DFT results

compound  symmetry  case  method  remark  result  measured
HgCdS2  P3m1  wavelength: 580, thickness: 600, diameter: 10, bias: 0.5, gap: HSE06, bands: semilocal, shift: 0.36  a photodiode's simulation (drift-diffusion from r2SCAN+rVV10 and HSE06, with an input set by hand)  with an input set by hand  quantum efficiency at a wavelength of 580 nm 98 %; bandwidth-efficiency product (BEP) 33.96 GHz; saturation current density J_sat 2908.3 A/cm²  -
Sc₂AsS  R3̄m, rhombohedral  -  r²SCAN  -  electrical resistivity of a square nanowire 8 nm wide at 300 K (r2SCAN, with any SOC correction) 37.0 uOhm cm; Drude relaxation time at 300 K (r2SCAN, with any spin-orbit correction) 11.0 fs; r2SCAN Ziman electron-phonon resistivity at 77 K, SOC-corrected where applicable 1.94 uOhm cm; r²SCAN intraband plasma frequency with spin-orbit coupling correction, if any 4.93 eV; d ln ρ_e-ph/dT at T = 300 K (r2SCAN, SOC-corrected where applicable) 0.384 % per K; resistivity along the most resistive direction divided by that along the least resistive (r²SCAN, any spin-orbit correction included) 1.11  -
Ni₁₆Mg₆Ge₇  Fm3̄m, cubic  (110) facet, no spin  r²SCAN  -  γ_surf 1.62 J/m²  -
GaLa₂N₃  C2/c, monoclinic  -  strained cells' levels (r2SCAN, without spin-orbit coupling)  -  conduction-band deformation potential 1.8 eV  -
CdCa₂Se₃  Cc, monoclinic  -  r2SCAN+rVV10  -  ΔH_f -1.55 eV/atom  -
Tm₃Sb  P4₂/n, tetragonal  -  GGA-PBEsol  -  crystal density 9.62 g/cc; energy above the lowest-energy combination of other phases 32 meV atom⁻¹; N(E_F) 1.19 per eV per atom  -
rhombohedral dibismuth tritelluride  R3̄m, rhombohedral  -  HSE  -  cell volume per atom 36.4 A^3/atom  volume = 33.95 Å³/atom (diffraction)
Sn₂Li₂Se₃  C2/c, monoclinic  -  r²SCAN  -  total magnetic moment per atom 0.00 Bohr magnetons per atom  -